Simulation summary

Calculations on NaLi3H8O4Cl4 [C2/m] with DFT (PBE) yield an effective mass of electrons of 0.47 mₑ.
With optB86b-vdW, we obtain for a (001)-oriented C54 titanium disilicide surface (d_slab = 8.4 Å) a vacuum work function of 3.9 eV. As measured, TiSi2 (Fddd) has a work function of 3.95 eV.
With GLLB-SC, we obtain for a (110)-oriented zinc-blende gallium nitride surface [F-43m] (d_slab = 6.4 Å) a calculated direct gap Eg,dir of 3.448 eV. Experiment gives bulk GaN (zincblende, F-43m) a band gap of 3.23 eV (298 K).
Calculations on a neutral Ti vacancy in tausonite (strontium titanate) (40-atom simulation cell, with respect to the elemental phases) with DFT (PBEsol) yield an E_form of 15.1 eV.
Calculations on Sn3SiC4 [P-43m] with DFT (PBE) yield a calculated energy band gap of 1.6 eV.
With HSEsol, we obtain for an Al-on-Si substitution in Cs2SiSe3 [C2/m] (dopant: Al, 16.7%) a calculated largest Eg near the Fermi energy of 2.799 eV, a calculated occupied-unoccupied gap of 0.288 eV, a total magnetic moment per cell of 1 μ_B and a largest atomic spin magnetic moment of 0.151 μ_B.
Calculations on a neutral O vacancy (site 1 of 6) in InGa3O6 [Cm] (30-atom host supercell) with r2SCAN meta-GGA yield a mean radial displacement of the defect's first coordination shell (positive outward) of -0.065 Å and a max. displacement of host atoms of 0.234 Å.
With PET-OMat-S (machine-learned potential), we obtain for Ag substituting for Pt in PtCuAl3 [P3m1] (under +2% of biaxial strain in the (0001) plane, 1 in 9) a substitution energy of 2.7 eV.
Calculations on a Hg-on-Na substitution in NaSrIn3P4 [P-43m] (1 out of 4) with RPBE yield a calculated occupied-unoccupied gap of 0.000 eV.
With DFT (PBE), we obtain for a (010)-oriented TiIrSi2 surface [Pmc21] (d_slab = 9.3 Å) an E_surf of 1.5 J/m2.
Calculations on a neutral As vacancy in Ni2PAs [C2/m] (32-atom simulation cell, with respect to the elemental phases) with DFT (PBEsol) yield an E_form of 1.0 eV.
Calculations on MgZnO2 [R-3m] with DFT (PBEsol) yield a mean atomic volume of 10 A^3/atom.
Calculations on a neutral Te vacancy (next to 1 Bi and 2 Sb) in BiSb3Te6 [Cm] (30-atom simulation cell, with respect to the elemental phases) with PBE+rVV10L (remark: doubtful: it includes the strain energy of another functional's geometry) yield an E_form of 1.4 eV.
With r2SCAN meta-GGA, we obtain for a (110)-oriented tetragonal IrV surface (d_slab = 5.8 Å) a vacuum work function of 4.9 eV.
With PET-OMat-S (machine-learned potential), we obtain for LaPd3Pt2 [P6/mmm] a G_Hill of 48.48 GPa, a Young's modulus (Voigt–Reuss–Hill average) of 130.3 GPa, a stiffness matrix element C11 of 188.1 GPa, a stiffness matrix element C12 of 117.0 GPa, a stiffness matrix element C13 of 97.31 GPa and a stiffness matrix element C33 of 261.4 GPa.
Calculations on a sheet of sodium hydroxide with r2SCAN meta-GGA yield an electron affinity χ of 1.1 eV.
With DFT-LDA, we obtain for a neutral Bi-on-Sb antisite (site 3 of 3) in BiSbTe3 [P1] (30-atom cell, from the pure elements) (remark: doubtful: it includes the strain energy of another functional's geometry) an E_form of -0.3 eV.
With DFT (PBEsol), we obtain for a sheet of CoSO [P3m1] (number of layers: 2) (remark: doubtful) a vacuum work function of 5.5 eV.
With PET-OMat-S (machine-learned potential), we obtain for a (010)-oriented SnGe4Se2Te3 surface [Cm] (d_slab = 8.2 Å) an E_surf of 0.2 J/m2.
With DFT (PBEsol), we obtain for the (100) surface of Mg2SnSiN4 [I-4] (7.1 Å film) an average nearest-neighbor distance ⟨dNN⟩ of 1.855 Å, a z_max − z_min of the slab's atomic positions of 6.357 Å and a shortest interatomic distance d_min of 1.710 Å.
Calculations on indium sulfide [R-3m] with r2SCAN+D3(BJ) yield a calculated energy band gap of 1.0 eV. In experiments on In2S3 (beta, tetragonal, I41/amd), the band gap is 2.0 eV (single crystal, optical absorption).
With DFT (PBE), we obtain for a N-on-Ga substitution (next to 2 Ge) in Ga13Ge2 [R-3m] (1 out of 26) a density of states within about 0.4 eV of the Fermi energy of 0.361 states/eV per atom.
Calculations on MgZnSnGeO6 [R3] with DFT (PBEsol) yield a stiffness matrix element C44 of 44.05 GPa, a max. Γ phonon freq. (computed cell) of 641.3 cm⁻¹, an energy of mixing ΔE_mix (reference states: MgZnSn2O6 and MgZnGe2O6, both in space group R3) of 7.739 meV per atom, a polycrystalline Poisson's ratio ν (Hill average) of 0.318, a polycrystalline longitudinal sound velocity of 6.414 km s⁻¹ and a polycrystalline transverse sound velocity of 3.317 km s⁻¹.
Calculations on a (100)-oriented CaPd2Si2 surface [I4/mmm] (d_slab = 6.2 Å) with DFT-LDA (remark: doubtful: it includes the strain energy of another functional's geometry) yield an E_surf of 1.5 J/m2.